First-principles data

Formula; Space group; Case; experiment; Functional; Remark; Result
Ta₂WMoAl₁₂; Pmmm, orthorhombic; neutral oxygen at an interstitial site (Oᵢ), 32-atom supercell; -; GGA-PBE; doubtful; DOS within ~0.4 eV of E_F 0.360 states/eV per atom
rock-salt NaF; Fm3̄m, cubic; -; band gap = 11.5 eV (approximate value); GGA-PBE; -; theoretical energy gap 6.6 eV
marcasite-type RuAs₂(100); -; slab thickness = 13.7 Å; -; AM05; -; workfunction 4.8 eV
Ga3PAsSb; P3m1; (11-20) surface, 8.1 Å film; -; GGA-PBEsol; -; conduction band minimum below the vacuum level 4.1 eV
CuBrI; P4̄m2, tetragonal; substitutional selenium on the bromine site (Se_Br), site fraction 1/8; -; PBE+D3(BJ); -; substitutional energy 1.3 eV
CeHfO₄; P4/mmm, tetragonal; -; -; GGA-PBE; -; static ε_r 54
BaSn(001); Cmcm, orthorhombic; slab thickness = 9.4 Å; -; MACE-MPA-0 (machine-learned potential); -; surface formation energy 0.5 J/m^2
Al3S4; Fd-3m; -; -; revPBE+D3(BJ); doubtful; DOS within ~0.4 eV of E_F 0.229 states/eV per atom
BaGa₅; P6/mmm, hexagonal; -; -; GGA-PBEsol; -; formation energy from the elements -0.3 eV per atom
SrMgC2O6; Pmc21; -; -; GGA-PBE; -; volume per atom 12 Å³ per atom
ZrSiN₂O(010); Cc, monoclinic; slab thickness = 8.6 Å; -; HSE06 hybrid DFT; -; IP 6.7 eV
Mg2Zn2S3Se; P3m1; Sb substituting for S (next to 1 Mg and 3 Zn), under +1.6% of biaxial strain in the (0001) plane (on the ordered crystal's own axes), 8.33% Sb; -; GGA-PBE; doubtful: the moment doesn't fit the electron count, so bands are partly filled on this k-mesh; "theoretical largest spacing between adjacent energy levels near the Fermi level 1.278 eV; theoretical gap between the highest occupied and lowest unoccupied levels 0.000 eV"
Al₃InGa₂P₃As₃; Cm, monoclinic; substitutional sulfur on the phosphorus site (S_P) (site 1 of 2), site fraction 1/9; -; r2SCAN meta-GGA; doubtful: it includes the strain energy of another functional's geometry; substitutional energy 0.5 eV
PtPd₃Ge₄; Pm, monoclinic; neutral germanium-on-platinum antisite defect (Ge_Pt), 32-atom supercell; -; r2SCAN meta-GGA; -; DOS within ~0.4 eV of E_F 0.324 states/eV per atom
Se5S; C2; -; -; PBE+D3(BJ); -; bulk elastic modulus 25 GPa
Ca₂Ir₃O₈; R3̄m, rhombohedral; -; -; GGA-PBE; doubtful: it includes the strain energy of another functional's geometry; formation energy from the elements -1.5 eV per atom
SnSi₄C₅; P3m1, trigonal; substitutional boron on the carbon site (B_C) (site 1 of 5), 5% B-doped; -; GGA-PBE; -; "cell parameter a 3.200 Å; lattice parameter c 13.24 Å; average bond length at the dopant site (4 nearest neighbors) 1.973 Å; volume change per atom 1.007 %"
C40 MoSi₂; -; neutral molybdenum-on-silicon antisite defect (Mo_Si), 27-atom simulation cell, Mo-rich chemical potentials; -; AM05; doubtful: it includes the strain energy of another functional's geometry; formation enthalpy 2.2 eV
Ni; Fm3̄m, cubic; substitutional aluminum (Al_Ni), site fraction 1/27; -; GGA-PBEsol; -; "DOS within ~0.4 eV of E_F 1.444 states/eV per atom; spin polarisation in the vicinity of the Fermi level -60.26 %; maximum atom-resolved spin moment 0.636 μB"
zinc-blende ZnS; -; -; volume = 19.84 Å³/atom (diffraction); PET-MAD-S 1.6+D3(BJ) (machine-learned potential); -; volume per atom 19 Å³ per atom
diamond cubic Si(001); -; d_slab = 9.6 Å, hydrogen termination; -; optB86b-vdW; -; conduction band minimum below the vacuum level 3.9 eV
In₂Ga₂As₃Sb(112̄0); R3m, rhombohedral; slab thickness = 4.2 Å; -; GGA-PBEsol; -; IP 5.1 eV
4H-SiC(101̄0); -; d_slab = 5.3 Å, hydrogen termination; bulk SiC (4H, P63mc): band gap = 3.23 eV (approximate); PBE+D3(BJ); -; theoretical energy gap 3.3 eV
WMoC; I4̄m2, tetragonal; neutral missing tungsten atom (v_W), 30-atom supercell; -; r2SCAN meta-GGA; -; "mean outward NN displacement Δr around the defect -0.037 Å; largest displacement magnitude among host-lattice atoms 0.153 Å"
Fe(111); Fm3̄m, cubic; slab thickness = 15.7 Å; -; DFT-LDA; doubtful; DOS within ~0.2 eV of E_F 1.838 states/eV per atom
InGaB2N4; Pm; -; -; GGA-PBE; -; "ρ_calc 5.779 g/cm^3; mean distance to the closest neighbouring atom 1.679 Å; cell parameter a 4.743 Å; b 2.943 Å; lattice parameter c 5.396 Å; conventional unit cell angle β 90.05 deg"
TaNbVN₃; Amm2, orthorhombic; neutral vanadium-on-niobium antisite defect, 30-atom supercell; -; GGA-PBE; -; "mean outward NN displacement Δr around the defect -0.032 Å; largest displacement magnitude among host-lattice atoms 0.036 Å"
Mg3CdZn2O6; P3m1; In substituting for Zn (site 2 of 2), 1 in 6; -; GGA-PBE; -; "theoretical largest spacing between adjacent energy levels near the Fermi level 0.368 eV; theoretical gap between the highest occupied and lowest unoccupied levels 0.000 eV"
KIn4; I4/mmm; (100) surface, 7.4 Å film; -; GGA-PBE; -; workfunction 3.5 eV
chalcopyrite ZnGeAs₂; -; substitutional aluminum on the zinc site (Al_Zn), site fraction 1/8; -; GGA-PBE; -; theoretical gap between the highest occupied and lowest unoccupied levels 0.000 eV
PdNi2; P-3m1; (11-20) surface, 5.3 Å film; -; vdW-DF-cx; -; net magnetic moment μ 0.6 μ_B/atom
Ir₂PdNi₃Si₃; Amm2, orthorhombic; -; -; PET-OMat-S (machine-learned potential); -; "Hill shear modulus 77.04 GPa; VRH-averaged elastic modulus E 206.2 GPa; highest Gamma-point phonon wavenumber of the calculated cell 403.9 cm⁻¹; ΔH_mix relative to PdNiSi (P6̄2m) and IrNiSi (P6̄2m) -8.319 meV per atom; Hill-averaged Poisson ratio 0.338; speed of sound (longitudinal, polycrystalline) 5.335 km s⁻¹"